Compound; Space group; System; Theory; Remark; Mean atomic volume [A^3/atom]; experimental value
In₆N₄PAs; P3m1; pressurized to 2 GPa; r2SCAN; -; 18.6; -
NaCdI₃; R-3; +1% equibiaxial strain in (0001); PBEsol; -; 35.9; -
LuVPO; Pmma; -1% biaxial strain in the (100) plane; r2SCAN; -; 16.7; -
HgCdSTe; R3m; -2% equibiaxial strain in (0001); Stillinger-Weber (force field); -; 28.4; -
Cu₄Si; I4/m; uniaxial [110] strain of -0.5%; PBEsol; -; 11.5; -
InScCl₆; C2; -; r2SCAN+D3(BJ); -; 26.1; -
LaAgAsF; P4/nmm; -; r2SCAN; -; 19.1; -
C₁₆H₁₀ZnN₄O₂; P-1; -; r2SCAN+D3(BJ); -; 9.7; -
AgAuZnGeTe₄; I-4; -; r2SCAN; -; 30.3; -
K₂MoOCl₅; I4mm; -; HSE06; -; 26.9; K2MoOCl5 (Pnma): volume = 25.21 Å³/atom (diffraction)
ScHfIn; P4/nmm; -; PBEsol; -; 22.9; -
Ba2SrMgS4; P2/m; -; PET-MAD-S 1.6+D3(BJ) (machine-learned potential); -; 27.1; -
In5Ga2AlN8; P3m1; -; HSE06; -; 13.8; -
AgBi₂PSe₂; I-4m2; -; PBEsol; -; 31.3; -
Sn₂Zn₂SeTe₃; Cmmm; -; r2SCAN; -; 26.7; -
Ba₆MgPbO₂; Fm-3m; +1% equibiaxial strain in (001); PBEsol; -; 32.7; -
Ca₂MgRu₂; Immm; -; BEEF-vdW; -; 22.5; -
MoP; P6₃/mmc; -2% equibiaxial strain in (0001); r2SCAN; -; 14.1; unstrained MoP (P-6m2): volume = 14.35 Å³/atom (diffraction)
MgLi₂SiS₂Se₂; Pm; Pm chemical order, 50% hetero-pairs; PET-MAD-S 1.6 (machine-learned potential); -; 21.6; -
Cu₂HfTe₃; Imm2; -; PET-OMat-S (machine-learned potential); -; 29.0; Cu2HfTe3 (C2/m): volume = 24.42 Å³/atom (diffraction)
zinc-blende ZnS; -; -; PET-OMat-S+D3(BJ) (machine-learned potential); -; 19.5; volume = 19.09 Å³/atom (diffraction)
CuInF₄; P-43m; pressurized to 4 GPa; rev-vdW-DF2; -; 16.0; -
Fe₃Sn₂; R-3m; -1.5% equibiaxial strain in (0001); PBEsol; -; 15.1; -
Cu2NiSn; P4/nmm; -; vdW-DF-C09; doubtful: it relaxed to a cell whose proportions differ from the given one's by over 8%; 13.6; Cu2NiSn (Fm-3m): volume = 13.26 Å³/atom (diffraction)
BaHSeBr; P6₃mc; -; revTPSS; -; 30.9; -
Ba2Ni2Sn; C2/c; -; r2SCAN; -; 25.6; -
Co₂Ni₃PtSn₆; Pm; -; PBEsol; -; 16.5; -
Hf₂Si; I4/mcm; -; PBEsol; -; 18.1; -
Ni7Cd; Fm-3m; -; PBEsol; -; 11.4; -
NpO₂F₂; R-3m; uniaxial [11-20] strain of +2%; MACE-MPA-0+D3(BJ) (machine-learned potential); -; 15.6; -
LaNi₂GeSb; P4/nmm; -; PBEsol; -; 18.1; -
CS₂; Pa-3; -1.6% equibiaxial strain in (001); r2SCAN+D3(BJ); -; 25.9; -